Simulation summary

Formula	Symmetry	System	Functional	Remark	Result	measured
triclinic SnZrTiWS₈	P1̄	-	r²SCAN+D3(BJ)-ATM	-	density of states within about 0.4 eV of the Fermi level 0.336 states/eV per atom	-
cubic VCr intermetallic	Pm3̄m	-	HSE06	-	calculated band gap 0.00 eV	-
tetragonal calcium copper indium sulfide Ca₂CuInS₄	I4̄2m	-	r2SCAN	doubtful	hole mass (harmonic mean over directions) 5.997 m_e	-
monoclinic Au₂Ca₄AsP	P2/m	-	r²SCAN+D3(BJ)-ATM	-	energy of formation -1.05 eV/atom	-
In3NbO4	Imm2	-	WC	-	volume 19.0 Å³/atom	-
ferroelectric NbLiO₃	-	-1% biaxial strain in the (0001) plane	LDA	-	calculated band gap 3.52 eV	unstrained NbLiO3 (R3c): band gap 4.0 eV (approximate value)
rhombohedral magnesium cadmium zinc sulfide Mg₂CdZn₂S₅	R3m	-	LDA	-	volume 21.2 Å³/atom	-
hexagonal vanadium zinc carbide V₃ZnC₂	P6₃/mmc	-	PBEsol	-	density of states within about 0.4 eV of the Fermi level 0.553 states/eV per atom; shear modulus (Hill average) 137.5 GPa; Young's modulus (Hill average) 336.2 GPa; elastic constant C11 419.7 GPa; elastic constant C12 93.33 GPa; elastic constant C13 123.2 GPa	-
cubic NbTiMn₄ intermetallic	F4̄3m	-	PBEsol	without LO-TO splitting	top optical phonon 371 cm-1	-
rhombohedral Al₃GaSbAs₃	R3m	-1.2% uniaxial strain along [1-100]	HSE06	-	calculated band gap 0.97 eV	-
orthorhombic In₄NP₂As	Pmm2	-	PBEsol	-	elastic Debye temperature 277.7 K	-
hexagonal lanthanum aluminum germanide La₂Al₃Ge	P6̄m2	-	r2SCAN	-	volume 24.7 Å³/atom	-
orthorhombic Ru₂CuAl₃ intermetallic	Cmmm	at 2.5 GPa	PET-OMAD-S (machine-learned potential)	-	lowest optical phonon at the zone centre (negative if imaginary) 141.0 cm⁻¹	-
VMoPt4	Pmmm	-	PET-MAD-S 1.6 (machine-learned potential)	-	lowest optical phonon at the zone centre (negative if imaginary) 73.98 cm⁻¹	-
hexagonal molybdenum phosphide MoP	P6̄m2	+2.4% shear strain between [11-20] and [0001]	HSE06	without LO-TO splitting	top optical phonon 443 cm-1	unstrained MoP (P-6m2): highest zone-centre phonon 409 cm⁻¹ (single crystal, Raman at room temperature)
cubic SiC₂As₄	Pn3̄m	-	LDA	-	energy of formation 1.93 eV/atom	-
CaF2-type Al₂Pt	-	-	LDA	-	density of states within about 0.2 eV of the Fermi level 0.390 states/eV per atom; mean Fermi velocity 9.971 10⁵ m/s	-
tetragonal InBa₂O₃F	P4/nmm	-	PBEsol	-	volume 17.0 Å³/atom	-
V3PtN	Pm-3m	-	PET-MAD-S 1.6 (machine-learned potential)	-	volume 12.1 Å³/atom	-
orthorhombic yttrium nickel silicide Y₂Ni₂Si	Immm	-	PBEsol	-	bulk modulus 110 GPa	-
tetragonal cobalt iron antimonide CoFeSb	P4/nmm	-	HSE06	-	calculated band gap 0.00 eV	-
cubic niobium chromium carbide Nb₃CrC₄	Pm3̄m	-	r2SCAN	-	lattice constant a 4.430 Å; density 7.237 g/cm³; mean distance to the nearest neighbour 2.215 Å	-
tetragonal Sc₄SiSe₃	I4/mmm	-2% uniaxial strain along [100]	PBEsol	-	lowest optical phonon at the zone centre (negative if imaginary) 93.77 cm⁻¹	-
tetragonal zirconium titanium arsenide ZrTiAs	I4/mmm	at 15 GPa	PBEsol+DMFT	-	largest lasting moment of a d shell in the paramagnet 0.170 μB; largest instantaneous moment of a d shell 1.638 μB; mass enhancement of the quasiparticles 1.162	-